Task: estimate the PBE0@PBE result for BiOCl (Pnma).
Answer: theoretical VBM–CBM gap 4.74 eV
Measurements on BiOCl (P4/nmm) find a band gap of 3.19 eV.

Q: What does GW (G0W0 from PBE) give for B1 lithium chloride?
A: The theoretical VBM–CBM gap is 9.28 eV.
In experiments on it, the band gap is 9.4 eV (NaCl structure).

Q: What does DFT (LDA) give for ordered Hf0.5Zr0.5SiO4 (No. 119)?
A: The theoretical VBM–CBM gap is 4.61 eV.

Task: estimate the DFT (LDA) result for ordered Sc0.5Al0.5N (No. 166).
Answer: theoretical VBM–CBM gap 0.59 eV

Task: estimate the PBEsol+U+D4 result for MgZnO2 (P-3m1).
Answer: theoretical VBM–CBM gap 2.34 eV
As measured, MgZnO2 (alloy, P63mc) has a band gap of 4.5 eV (film).

Q: What does DFT-PBE give for tin calcium hafnium oxide (SnCaHf2O6) (No. 38)?
A: The theoretical VBM–CBM gap is 3.31 eV.

Q: What does DFT-HSE06 give for In2PAs (P-4m2)?
A: The theoretical VBM–CBM gap is 0.96 eV.

Task: estimate the HSE06@PBE result for a two-dimensional (2D) nanosheet of WSSe.
Answer: theoretical VBM–CBM gap 2.37 eV

Task: estimate the SCAN result for trinickel boride (No. 62) (+1.2% uniaxial strain along [010]).
Answer: theoretical VBM–CBM gap 0.00 eV
In experiments on unstrained Ni3B (Pnma), the band gap is 0 eV (a metal, no gap).

Q: What does PBE+D3(BJ) give for tantalum niobium vanadium oxide (TaNb2VO10) (No. 6) (+1.5% uniaxial strain along [100], other dimensions held)?
A: The theoretical VBM–CBM gap is 1.66 eV.

Task: estimate the PBE+D3(BJ) result for In5GaSe5S (No. 156) (+1.5% uniaxial strain along [1-100]).
Answer: theoretical VBM–CBM gap 0.15 eV

Q: What does HSE06@PBE give for rutile tin(IV) oxide (No. 136) (+2.4% biaxial strain in the (110) plane)?
A: The theoretical VBM–CBM gap is 1.85 eV.
Experiment gives unstrained SnO2 (P42/mnm) a band gap of 3.5 eV (approximate).

Task: estimate the DFT-PBEsol result for klockmannite cupric selenide (+1.2% biaxial strain in the (0001) plane).
Answer: theoretical VBM–CBM gap 0.00 eV

Q: What does DFT-r2SCAN give for copper indium scandium oxide (Cu4In3ScO8) (No. 10)?
A: The theoretical VBM–CBM gap is 0.95 eV.

Q: What does PW91 give for ordered Sn0.5Ge0.25Si0.25 (No. 12) (+4.5% biaxial strain in the (100) plane)?
A: The theoretical VBM–CBM gap is 0.00 eV.

Task: estimate the r²SCAN+rVV10 result for ordered Zr0.5Hf0.5O2 (No. 115) (+2% biaxial strain in the (001) plane).
Answer: theoretical VBM–CBM gap 4.37 eV